First-principles data

PBE gives NiAs-type MoN (uniaxial strain ε = -2.4% along [0001]) a calculated band gap of 0.00 eV. Experiment gives unstrained MoN (P63mc) a band gap of 0 eV (a metal, no gap). PBEsol predicts that AlN [F-43m] (-2% biaxial strain in the (111) plane) has an energy relative to the unstrained cell of 13.67 meV/atom and a mean in-plane stress, positive in tension of -10.64 GPa. MACE-MPA-0 (machine-learned potential) predicts that Ba2HfO4 [I4/mmm] (under 4 GPa pressure) (remark: without LO-TO splitting) has a highest zone-center phonon of 537 cm-1. PBE gives ordered Sn0.125Ge0.875 [R3m] a density of states within about 0.2 eV of the Fermi level of 0.060 states/eV per atom. r2SCAN predicts that a 2D sheet of WVTe4 has a mean distance to the nearest neighbour of 2.716 Å, a height between the outermost atoms of 4.141 Å, a lattice constant a of 3.337 Å, a lattice constant b of 6.393 Å and a mean distance from the V site to its 8 nearest neighbours of 2.767 Å. PBEsol+D3 predicts that a sheet of Bi2Se3 has a calculated band gap of 0.97 eV. PBEsol gives ordered Sc0.5In0.5N [P4/mmm] a lattice constant a of 3.220 Å, a lattice constant c of 4.607 Å, a density of 6.529 g/cm³, a mean distance to the nearest neighbour of 2.277 Å, a shortest distance from N to its first shell of neighbours of 2.277 Å and a longest distance from N to its first shell of neighbours of 2.303 Å. LDA gives cubic K3Bi [Fm-3m] a calculated band gap of 0.47 eV.